At the PET-MAD-S 1.6 (machine-learned potential) level, GaAl₂AsSb₂ (P3m1) (under biaxial strain of -2% in the (112̄0) plane) shows a volume of 26.3 Å³/atom.

According to SevenNet-l3i5 (machine-learned potential), Co₂PtNiSi₄ (Pm) (under uniaxial strain of +2.4% in the [010] direction) has a volume of 12.8 Å³/atom.

At the MACE-MPA-0 (machine-learned potential) level, YInAlN₃ (P2₁) shows a lowest optical phonon at the zone centre (negative if imaginary) of 100.1 cm⁻¹.

At the B3LYP level, γ-CuBr (F4̄3m) shows a theoretical smallest direct gap of 2.551 eV. Experimentally, it has a band gap of 3.07 eV (1.6 K).

At the GFN1-xTB (tight binding) level, Ga₆P₅As (Pmm2) (under biaxial strain of +0.8% in the (100) plane) shows an energy relative to the unstrained cell of 1.220 meV/atom and a mean in-plane stress, positive in tension of 1.073 GPa.

According to PBEsol, LaYAl2O6 (I-42m) has a formation energy of -3.43 eV/atom.

According to PBEsol, MgCdSSe (Pmm2) (under biaxial strain of -1% in the (001) plane) has a static dielectric constant of 8.4.

At the LDA level, ZrSi2 (Cmcm) (+1% biaxial strain in the (001) plane) shows a density of states within about 0.2 eV of the Fermi level of 0.242 states/eV per atom.

According to rev-vdW-DF2, SiBr₃ (C2/m) (remark: without LO-TO splitting) has a highest zone-center phonon of 533 cm-1.

According to PET-OMAD-S (machine-learned potential), ZrCoBi (F4̄3m) (under uniaxial strain of -0.75% in the [110] direction) has a volume of 19.2 Å³/atom.

At the r2SCAN level, K₂PbCuI₆ (Fm3̄m) shows a volume of 40.9 Å³/atom.

According to PW91, IrCo₂Al₆ (P4/mmm) (at 4 GPa) has a density of states within about 0.2 eV of the Fermi level of 0.398 states/eV per atom.